Simulation summary

Task: estimate the hybrid DFT (HSE06) result for PtGe2O6 (space group P21/c).
Answer: calculated band gap 3.28 eV

Task: estimate the r2SCANh result for Zn3Be12GeSe16 (space group R3m) (no spin).
Answer: calculated band gap 2.50 eV

Q: What does hybrid DFT (HSE06) give for Gd2CrO6 (space group C2/c)?
A: The calculated band gap is 2.23 eV.

Q: What does r2SCAN+U give for MnFe2Sb2(PO4)6 (space group R-3)?
A: The calculated band gap is 2.89 eV.

Task: estimate the r2SCAN+rVV10 result for TlAgZnSiS4 (space group I-4).
Answer: calculated band gap 1.76 eV

Task: estimate the GW (G0W0 from r2SCAN) result for AlSi2C2N (space group Pmn21).
Answer: calculated band gap 2.73 eV

Q: What does DFT (r2SCAN) give for TlTe2 (space group I4/mcm)?
A: The calculated band gap is 0.00 eV.

Task: estimate the HSE06 with spin-orbit coupling result for Cu2GaBTe4 (space group I-4).
Answer: calculated band gap 1.32 eV

Q: What does hybrid DFT (HSE06) give for Ag2CuAsS4 (space group I-42m)?
A: The calculated band gap is 1.29 eV.

Q: What does GW (G0W0 from r2SCAN) give for Sc2VO4(PO4) (space group I-4m2)?
A: The calculated band gap is 5.38 eV.
When ScV0.5P0.5O4 (alloy, I41/amd) is measured, the band gap is 3.46 eV (295 K, diffuse reflectance).

Q: What does r2SCAN+rVV10 give for NaSnP (space group P63mc)?
A: The calculated band gap is 0.81 eV.
Experimentally, NaSnP (P63mc) has an optical gap of 0.95 eV (from a Tauc plot for an indirect gap, at an unstated temperature, by diffuse reflectance).

Task: estimate the hybrid DFT (HSE06) result for AlSbO4 (space group I41md).
Answer: calculated band gap 3.46 eV

Q: What does hybrid DFT (HSE06) give for CuZnTaTe4 (space group I222)?
A: The calculated band gap is 1.75 eV.

Task: estimate the hybrid DFT (HSE06) result for Na2Al2Si2Te2Se5S (space group P1).
Answer: calculated band gap 2.65 eV

Q: What does DFT (r2SCAN) give for Bi5As11O23 (space group P1)?
A: The calculated band gap is 2.63 eV.

Task: estimate the DFT (r2SCAN) result for Ta3Pd2S6 (space group P63/mmc).
Answer: calculated band gap 0.00 eV

Task: estimate the hybrid DFT (HSE06) result for BaZrP2 (space group P63/mmc).
Answer: calculated band gap 0.00 eV

Q: What does r2SCAN+U give for double perovskite Mn2CrSbO6?
A: The calculated band gap is 2.40 eV.

Q: What does DFT (r2SCAN) give for La4CuAl3O12 (space group C2/c)?
A: The calculated band gap is 1.14 eV.

Task: estimate the DFT (r2SCAN) result for BiSbP6 (space group P213).
Answer: calculated band gap 1.91 eV

Task: estimate the hybrid DFT (HSE06) result for LiCd2GaTe4 (space group I-4).
Answer: calculated band gap 1.86 eV

Task: estimate the hybrid DFT (HSE06) result for Li6LaYAs4 (space group P-3m1).
Answer: calculated band gap 0.67 eV

Q: What does hybrid DFT (HSE06) give for SnIr2Te2S (space group P21/c)?
A: The calculated band gap is 1.28 eV.

Q: What does hybrid DFT (HSE06) give for Na2ZrTeO6 (space group R3)?
A: The calculated band gap is 4.73 eV.